Computed values

| Crystal | Space group | Method | Remark | Result | lab value |
|---|---|---|---|---|---|
| Sc2GaP | R-3m | r2SCAN | - | atomic volume 20.1 Å3/atom | - |
| MgRuGa | Pmmm | PBEsol+DMFT | - | calculated band-gap energy 0.00 eV | - |
| SnPd₂CuAu₂ | R3m | r2SCAN | - | formation energy from the elements -0.11 eV per atom | - |
| HgCaSe₂ | R-3m | EV93 | - | calculated band-gap energy 1.02 eV | - |
| SrAg5 | P6/mmm | PBEsol | - | formation energy from the elements -0.18 eV per atom | - |
| Sc2Pt3Al | R-3m | HSE06 | - | calculated band-gap energy 0.00 eV | - |
| Bi2Pd | I4/mmm | r2SCAN-L | - | atomic volume 25.5 Å3/atom | volume 24.46 Å³/atom (diffraction) |
| Ti₂WTaC₄ | P3m1 | PET-OMat-S (machine-learned potential) | doubtful: the cell is unstable against strain in DFT | isotropic shear modulus μ (Hill approximation) 77.30 GPa; modulus of elasticity (Hill average) 211.0 GPa; C11 464.3 GPa; C12 139.6 GPa; C13 124.0 GPa; C33 665.7 GPa | - |